HSE06 run on CuAgSbO3 [Pc], at 5 GPa finished: longest Sb–neighbour distance in the first coordination sphere = 2.057 Å, relative volume variation = -6.553 %
AM05 run on TiO2 [I41/amd] finished: average volume per atom = 24 Å^3/atom; vs observed: TiO2 (P42/mnm): volume = 10.41 Å³/atom (diffraction)